1. CoNi2Be4B3 [Cmc21]: DFT-PBE magnetic moment 0.00 μ_B/atom
2. Tl3Hg2ScO3 [P21/m]: r²SCAN+rVV10 G-modulus 13 GPa, tensile modulus 33 GPa
3. Cs2FeCrS4 [C2]: DFT-r2SCAN average volume per atom 30.2 Å³ per atom
4. Li2HfCl4F2 [I4/mmm]: r²SCAN+rVV10 magnetic moment 0.00 μ_B/atom
5. CdI2-type TiCl2, start: r²SCAN: spin-polarised G₀W₀@r²SCAN E(lowest empty d) − E_CBM (G0W0, r2SCAN starting point) 0.00 eV
6. Mo5P3S2 [P-6m2]: DFT-PBE G-modulus 113.6 GPa, tensile modulus 289 GPa
7. CaYAu2Si2 [P-6m2]: DFT-r2SCAN G-modulus 30 GPa, tensile modulus 78 GPa
8. BaTaN2 [P4/nmm]: DFT-r2SCAN volumetric mass density 8.34 g/cm^3, formation energy ΔEcp relative to the most competing phases 152 meV per atom, Fermi-level density of states 0.46 per eV per atom
9. Ti5Be2B4 [P-4m2]: DFT-r2SCAN average volume per atom 10.8 Å³ per atom
10. Cr3VO6 [P-1]: r²SCAN+U volumetric mass density 5.12 g/cm^3, formation energy ΔEcp relative to the most competing phases 3 meV per atom
11. Na2Sn3O7 [C2/m]: r²SCAN+rVV10 average volume per atom 14.0 Å³ per atom
12. Ca2NdMn6Si6 [I4/mmm]: DFT-r2SCAN average volume per atom 17.6 Å³ per atom
13. α-NiMoO4 [C2/m]: r²SCAN+U formation energy from the elements -1.74 eV/atom; vs measured: formation enthalpy = -251.3 kcal/mol (298 K)
14. LaCeTeF4 [R3m]: r²SCAN+U G-modulus 42 GPa, tensile modulus 110 GPa
15. RbNaTe [P4/nmm]: DFT-r2SCAN average volume per atom 37.5 Å³ per atom
16. Re5Os3Pd4 [R3m]: DFT-r2SCAN average volume per atom 14.6 Å³ per atom
17. SrLa2TaAs5 [P21/m]: DFT-r2SCAN formation energy from the elements -1.24 eV/atom
18. Cr2Se2Cl [Pnma]: DFT-r2SCAN formation energy from the elements -0.98 eV/atom
19. CuMnF4 [Pc]: r²SCAN+U average volume per atom 12.2 Å³ per atom
20. CdAl2GeN4 [I-4]: r²SCANh formation energy from the elements -0.79 eV/atom
21. TlPF6 [R-3m]: DD-r²SCANH with spin-orbit coupling DD-r²SCANH direct–fundamental gap difference Eg,dir − Eg 0.10 eV
22. PbGeTeO6 [P312]: DFT-r2SCAN bulk elastic modulus 116 GPa
23. K2CrCl4 [Cmce]: r²SCAN+rVV10 volumetric mass density 2.43 g/cm^3, formation energy ΔEcp relative to the most competing phases 4 meV per atom, energy of cohesion 3.50 eV/atom
24. KCuMnF6 [I-4m2]: DFT-r2SCAN magnetic moment 0.33 μ_B/atom
25. Cu2FeCrS4 [P1]: DFT-r2SCAN magnetic moment 0.00 μ_B/atom
26. NaFeO2 [P63/mmc]: r²SCAN+rVV10 maximum local magnetic moment 3.90 μB, saturation magnetization 0.00 T, E(lowest non-FM order) − E(FM) -15 meV per magnetic atom; vs measured: NaFeO2 (R-3m): saturation moment per atom = 1.25 μB (in a saturating field, pulsed-field magnetization to 25 T); NaFeO2 (β, Pna21): ordered moment = 4.2 μB (for Fe, 290 K)
27. GdCoIr2B2 [P6222]: DFT-r2SCAN bulk elastic modulus 231 GPa
28. Y2SiI2 [P-3m1]: DFT-HSE06 calculated minimum direct band gap 0.88 eV
29. NbMoF8 [Cmmm]: r²SCAN+U formation energy from the elements -3.00 eV/atom
30. BaSc2F8 [Fm-3m]: DFT (LDA) average volume per atom 25.2 Å³ per atom
31. Cs2CuInBr6 [Fm-3m]: DFT-r2SCAN formation energy from the elements -1.32 eV/atom
32. TlBiSe2 [R-3m]: r²SCAN+rVV10 −ΔE_rxn for O2 uptake 3.02 eV per molecule, O2 uptake by weight in the first reaction step 2.8 %